Simulation summary

CaWO4 (I41/a) was studied in r2SCAN0, where its Debye temperature T_D equals 361 K. As measured, it has a Debye temperature of 348.1 K (tetragonal, 295 K, from elastic constants, Hill average of measured adiabatic single-crystal elastic constants). calcium zinc oxysulfide (P63mc, #186) was studied in DFT-PBEsol, where its ΔE_f equals -1.92 eV per atom. Within r2SCANh, cubic cadmium monosulfide (F-43m, #216) is found to have a bulk modulus of 62 GPa. Measurements on CdS (P63mc) find a bulk modulus of 62 GPa. SnF4 (I4/mmm) was studied in r2SCAN, corrected for spin-orbit coupling, where its ΔE_f equals -2.62 eV per atom. As measured, it has a formation enthalpy of -1171 kJ/mol. Within optB88-vdW, tungsten(IV) chloride (C2/m, #12) is found to have a cell volume per atom of 23.3 Å³/atom. Within vdW-DF2, Ba2HgS5 (Pnma, #62) is found to have a lattice parameter a of 12.531 Å, a lattice parameter b of 8.951 Å and a cell parameter along the c axis of 8.635 Å. Experimentally, Ba2HgS5 (Pnma) has a = 12.19, b = 8.677, c = 8.371 Å (293 K, diffraction, on the paper's own axes). bromellite (beryllium monoxide) was studied in r2SCAN0, where its bulk modulus equals 237 GPa. Measurements on BeO (P63mc) find a bulk modulus of 240 GPa. alpha-strontium was studied in optB86b-vdW, where its lattice parameter a equals 5.930 Å. Measurements on it find a = 6.085 Å (α, fcc). KSb (P21/c, #14) was studied in BEEF-vdW, where its lattice parameter a equals 7.366 Å, its lattice parameter b equals 7.123 Å, its cell parameter along the c axis equals 13.719 Å and its lattice angle β equals 115.25 deg. As measured, KSb (P21/c) has a = 7.156, b = 6.917, c = 13.355 Å (diffraction, on the paper's own axes). Within rVV10, cubic yttrium sesquioxide (Ia-3, #206) is found to have an isotropic shear modulus of 63.5 GPa, a polycrystalline Young's modulus E of 165 GPa, a ν_iso of 0.304, a C11 of 209 GPa, a C12 of 106 GPa and a C13 of 106 GPa. Experimentally, it has a shear modulus of 69.6 GPa (ceramic, 298 K, extrapolated to zero porosity), a Young's modulus of 170 GPa (ceramic), a Poisson's ratio of 0.3, a C11 of 224 GPa (cubic) and a C12 of 112.4 GPa (single crystal, 295 K, Brillouin spectroscopy). rutile iron difluoride (P42/mnm, #136) was studied in AM05, where its isotropic shear modulus equals 42.0 GPa, its polycrystalline Young's modulus E equals 112 GPa, its ν_iso equals 0.330, its C11 equals 166 GPa, its C12 equals 69.5 GPa and its C13 equals 71.8 GPa. As measured, it has a C11 of 126.5 GPa (1.5 K), a C12 of 98.72 GPa (1.5 K) and a C13 of 93.04 GPa (1.5 K). Within HSE06, corrected for spin-orbit coupling, rock-salt calcium monotelluride is found to have a calculated E_g^dir of 3.29 eV.